Simulation summary

| crystal | space group | system | observed | method | V/N [A^3/atom] |
|---|---|---|---|---|---|
| Zn6Se4TeS | C222 | - | - | DFT-r2SCAN | 23.1 |
| Ca3PSb | Pmmn | - | - | DFT-r2SCAN | 29.0 |
| trizinc diantimonide (Zn3Sb2) | P-3m1, no. 164 | - | - | DFT-PBEsol | 21.5 |
| FeCo5Zn2 | I4/mmm | - | - | DFT-r2SCAN | 11.6 |
| Mo2Co5Ir | Amm2 | - | - | DFT-PBEsol | 11.7 |
| Y4Ag4Se3STe4 | Pm, no. 6 | - | - | DFT-r2SCAN | 26.9 |
| Ca4SiGeO8 | Cmmm, no. 65 | - | - | DFT-PBEsol | 11.1 |
| 2H-tungsten disulphide | - | - | volume 17.68 Å³/atom (diffraction) | rev-vdW-DF2 | 18.0 |
| Y2Ag | P-62m, no. 189 | under an applied pressure of 4 GPa | - | DFT-r2SCAN | 25.9 |
| lutetium(III) sulfide (Lu2S3) | Pnma, no. 62 | uniaxial strain ∥ [001]: +1% | - | DFT-r2SCAN | 20.5 |
| Y4Hf3Si3O18 | Cm, no. 8 | - | - | DFT-r2SCAN | 12.0 |
| chalcopyrite copper gallium telluride | I-42d, no. 122 | uniaxial strain ∥ [110]: -0.5% | - | DFT-r2SCAN | 27.3 |
| CsNaI2O6 | Pm, no. 6 | - | - | DFT-HSE06 | 20.1 |
| Cs2AlF6 | P-3m1, no. 164 | under an applied pressure of 15 GPa | - | DFT-PBEsol | 13.0 |
| SbPOCl8 | Pnma, no. 62 | - | volume 26.86 Å³/atom (diffraction) | r²SCAN+D3(BJ) | 26.1 |
| Y2ScZn6Al6 | Fmmm | -2.4% uniaxial strain along [001] | - | HISS | 17.7 |
| CuRhAl12 | R-3, no. 148 | - | - | DFT-r2SCAN | 15.1 |
| C4H12Br4FeAs | F-43m, no. 216 | - | - | rVV10 | 14.9 |
| CuIr7 | Fm-3m, no. 225 | - | - | DFT-HSE06 | 13.8 |
| wurtzite zinc(II) selenide | - | uniaxial strain ∥ [1-100]: -2.25% | unstrained ZnSe (P63mc): volume 22.39 Å³/atom (diffraction) | Stillinger-Weber (force field) | 22.6 |
| Eu6FeCoC8 | P-1 | - | - | PET-OMat-S (machine-learned potential) | 16.5 |
| Ti6Co5Fe | Immm, no. 71 | - | - | DFT-PBEsol | 12.7 |
| In3Bi3Se7S | R3m | +1.5% biaxial strain in the (11-20) plane | - | DFT-PBEsol | 29.8 |
| Hf2TlN | R3m, no. 160 | - | - | DFT-PBEsol | 16.6 |